First-principles data

We ran vdW-DF-cx on InF (No. 129) and found that its cell volume per atom is 19.7 A^3/atom.
We ran r2SCAN+rVV10 on Mo3N2 (R-3m) and found that its formation enthalpy is -0.48 eV/atom.
We ran MS-B86bl on ordered Y₃Al₀.₅Ga₀.₅N (No. 225) and found that its formation enthalpy is -0.96 eV/atom.
When Mg₃P₂ (No. 164) is calculated with GGA-PBEsol, the static dielectric constant κ is 21.0.
We ran GGA-PBEsol on SrZnO₂ (No. 152) and found that its cell volume per atom is 15.0 A^3/atom. Measurements on SrZnO2 (Pnma) find a volume of 13.90 Å³/atom (diffraction).
We ran WC on Pd₂AuSn₂ (No. 164) and found that its density of states within about 0.2 eV of the Fermi energy is 0.283 states/eV per atom.
We ran TASK on SrZnNBr (No. 166) (remark: doubtful) and found that its harmonic mean of the directional hole effective masses is 5.835 m0.
When ZrP (Fm-3m) is calculated with GGA-PBEsol, the lattice constant a is 5.237 Å, the ρ_calc is 5.652 g cm⁻³, the nearest-neighbor distance averaged over all atoms is 2.618 Å and the mean nearest-neighbour (NN) distance of phosphorus for a coordination number of 6 is 2.618 Å. Experimentally, it has a = 5.263 Å (α, NaCl type) and a density of 5.43 g/cm³ (α, X-ray).
We ran MS-PBEl on B2 NiAl (Pm-3m) and found that its density of states within about 0.2 eV of the Fermi energy is 0.409 states/eV per atom and its Fermi velocity averaged over the Fermi surface is 7.067 10⁵ m/s.
When NaCd₂InBr₆ (No. 146) is calculated with r²SCAN, the formation enthalpy is -1.21 eV/atom.
We ran r²SCAN on ordered AgIn₀.₅Ga₀.₅Se₂ (No. 82) and found that its formation enthalpy is -0.54 eV/atom.
We ran r2SCAN+rVV10 on SrPtSb (No. 194) and found that its cell volume per atom is 26.9 A^3/atom.
We ran GGA-PBEsol on PtB (Cmcm) and found that its calculated energy band gap is 0.00 eV.
We ran HSE06+D3 on C₃IN (No. 11) (at 6 GPa) and found that its maximum distance from C to its first-shell neighbors is 1.346 Å and its ΔV/V0 is -30.08 %.
We ran GGA-PBEsol on Pd₂P₄S₅O₇ (No. 1) and found that its transverse wave speed cT in a polycrystalline solid is 2.450 km/s and its Debye temperature from elastic constants is 319.8 K.
When CsCdSbCl₆ (No. 149) is calculated with GGA-PBEsol, the cell volume per atom is 34.6 A^3/atom.
When CaSn₂Se₃ (No. 71) (+2.25% shear strain between [001] and [010]) is calculated with PET-OMat-S+D3(BJ) (machine-learned potential), the lowest q = 0 optical phonon frequency ν_opt (minus sign if imaginary) is 44.51 cm-1.
When PtGeS (No. 29) is calculated with PET-MAD-S 1.6 (machine-learned potential), the formation enthalpy is -0.69 eV/atom.
When AgGa₂AsSe₂ (No. 119) is calculated with LDA, the elastic modulus C44 is 31.99 GPa, the VRH Poisson's ratio is 0.333, the speed of sound (longitudinal, polycrystalline) is 4.235 km/s, the transverse wave speed cT in a polycrystalline solid is 2.121 km/s and the Debye temperature from elastic constants is 248.5 K.
We ran r2SCAN+SOC on Au₄In₇Cu (No. 215) and found that its formation enthalpy is -0.24 eV/atom.
We ran MS-PBEl on SrLaAg₂Sn₂ (No. 164) and found that its density of states within about 0.2 eV of the Fermi energy is 0.461 states/eV per atom.
We ran HISS on ordered W₀.₅Mo₀.₅SiC₂ (No. 156) (-1% uniaxial strain along [0001]) and found that its density of states within about 0.2 eV of the Fermi energy is 0.233 states/eV per atom, its strain energy Es is 1.813 meV/atom and its uniaxial stress (tension positive) is -5.061 GPa.
When AsNbO₄ (No. 36) is calculated with SevenNet-l3i5 (machine-learned potential), the lowest q = 0 optical phonon frequency ν_opt (minus sign if imaginary) is -229.7 cm-1.
We ran r²SCAN on Cu₃TaS₂Te₂ (No. 35) and found that its cell volume per atom is 23.5 A^3/atom.